Simulation summary

Calculations on an atomically thin sheet of BiSbSTe2 in R3m, rhombohedral (2 layers) with PBE+D3(BJ) yield a calculated band gap of 0.51 eV.
With HSE06@PBE, we obtain for the (100) surface of Li3AgCl3Br in I4mm (12.9 Å film) a calculated band gap of 4.07 eV.
Calculations on Mg2SnZn3S3Se3 (10-10) in P31m, trigonal (18.1 Å film) with HSE06@PBE yield a calculated band gap of 1.93 eV.
With HSE06@PBE, we obtain for a (100) film of RbGaF4 (about 7 Å thick (on the ordered crystal's own axes), with Cl for the outermost F) a calculated band gap of 6.83 eV.
Experimentally, bulk Zn2NCl (Pna21) has a band gap of 3.21 eV. With PBE+D3, we obtain for Zn2NCl (1 0 0) in Pna2_1, orthorhombic (9.1 Å film) a calculated band gap of 1.87 eV.
With DFT (r2SCAN), we obtain for MgHgZnTe3 (11-20) in P3m1, trigonal (6.7 Å film) a calculated band gap of 1.86 eV.
With DFT-PBEsol, we obtain for the (111) surface of Co3Fe in Pm-3m (6.0 Å film) a calculated band gap of 0.00 eV.
With DFT-PBE, we obtain for Ti2NbN3 (0 1 0) in Immm, orthorhombic (8.6 Å film) a calculated band gap of 0.00 eV.
Measurements on bulk LaC2 (I4/mmm) find a band gap of 0 eV (a metal, no gap). Calculations on tetragonal lanthanum carbide (1 0 0) in I4/mmm, tetragonal (9.7 Å film) with DFT-PBEsol yield a calculated band gap of 0.00 eV.
With hybrid DFT (HSE06), we obtain for HfSeS in Cm, monoclinic a calculated band gap of 1.27 eV.
With PBE+D4, we obtain for aluminium bromide in C2/m, monoclinic a calculated band gap of 3.57 eV.
Calculations on WMoC in Pna2_1, orthorhombic with optB88-vdW yield a calculated band gap of 0.00 eV.
Experimentally, bulk MgO (phase not stated) has a band gap of 7.8 eV (bulk value, approximate). Calculations on the (11-20) surface of wurtzite MgO in P63mc (8.3 Å film) with HSE06+D3(BJ) yield a calculated band gap of 4.58 eV.
Calculations on Mg3Cd (1 1 1) in Pm-3m, cubic (10.0 Å film) with DFT (LDA) yield a calculated band gap of 0.00 eV.
With HSE06@PBE, we obtain for Ga2AlAs3 in Cm, monoclinic a calculated band gap of 1.51 eV.
With DFT-PBEsol, we obtain for tetragonal barium dioxide a calculated band gap of 2.10 eV.
When bulk SnO2 (rutile, P42/mnm) is measured, the band gap is 3.8 eV (powder, UV-vis-NIR diffuse reflectance). Calculations on stannic oxide (0001) in P3_221, trigonal (12.8 Å film) with HSE06@PBE yield a calculated band gap of 2.98 eV.
With DFT-PBE, we obtain for the (010) surface of TiGeO4 in Cmmm (9.6 Å film) a calculated band gap of 0.77 eV.
When RuAs2 (Pnnm) is measured, the band gap is 0.69 eV (powder, temperature-dependent resistivity). With hybrid DFT (HSE06), we obtain for marcasite-type ruthenium diarsenide in Pnnm, orthorhombic a calculated band gap of 1.03 eV.
With PBE0@PBE, we obtain for the (010) surface of SnGe2N4 in P21/m (8.1 Å film) a calculated band gap of 1.82 eV.
Experiment gives Si (P63/mmc) a band gap of 1.2 eV (4-layer polytype, optical transmission). With GW (G0W0@PBE), we obtain for hexagonal diamond elemental silicon a calculated band gap of 0.93 eV.
Experiment gives bulk Cs2SnCl6 (vacancy-ordered double perovskite, Fm-3m) a band gap of 3.9 eV. Calculations on a (1 1 0)-oriented surface of vacancy-ordered double perovskite cesium hexachlorostannate(IV) (14.6 Å film) with DFT (r2SCAN) yield a calculated band gap of 3.19 eV.
Calculations on an atomically thin sheet of LiO4I in I4_1/a, tetragonal (5 layers) with PBE0@PBE yield a calculated band gap of 4.49 eV.
When MgGeN2 (Pna21) is measured, the band gap is 4.28 eV (film, optical transmittance). Calculations on magnesium germanium nitride (11-20) in P3m1, trigonal (8.0 Å film) with DFT-PBEsol yield a calculated band gap of 0.78 eV.